Computed values

Ca(OH)$_2$·5H$_2$O (space group P1, triclinic) / r²SCAN / V/N 7.3 Å³/atom
Cs2KOsO6 (space group P-421m) / r²SCAN / V/N 18.7 Å³/atom
BaMg$_2$ (space group P6$_3$/mmc, hexagonal) / GGA-PBE / V/N 33.8 Å³/atom [lab value: volume = 34.16 Å³/atom (diffraction)]
NbSBr (space group R3m, rhombohedral) / r2SCAN+rVV10 / V/N 22.3 Å³/atom
Rb2HgGeO4 (space group I-4, no. 82) / r2SCANh / V/N 17.9 Å³/atom
CePtIn$_2$ (space group Cmcm, orthorhombic) / GGA-PBE / V/N 23.3 Å³/atom
SrCuGe$_3$ (space group I4mm, tetragonal) / r²SCAN / V/N 19.9 Å³/atom
TlAlAs$_2$O$_6$ (space group P2$_1$, monoclinic) / r2SCAN+rVV10 / V/N 18.4 Å³/atom
pyrargyrite (silver thioantimonite) / r2SCAN+rVV10 / V/N 20.5 Å³/atom [lab value: volume = 21.91 Å³/atom (diffraction)]
Na3LiRe4O16 (space group P1) / HSE / V/N 18.7 Å³/atom
CsBa$_3$GeCl$_3$ (space group Pm-3m, cubic) / r²SCAN / V/N 37.1 Å³/atom
Cs$_2$Hg$_3$In$_3$ (space group P-6m2, hexagonal) / r²SCAN / V/N 39.8 Å³/atom
hexagonal Pd2Ge (space group P-62m) / r²SCAN / V/N 15.1 Å³/atom
TlLuF4 (space group I4/mcm) / r²SCAN / V/N 15.7 Å³/atom
Zn$_2$(OH)$_4$·3H$_2$O (space group C2, monoclinic) / r²SCAN / V/N 8.0 Å³/atom
Fe$_4$NiAl$_8$ (space group R-3m, rhombohedral) / r²SCAN / V/N 14.8 Å³/atom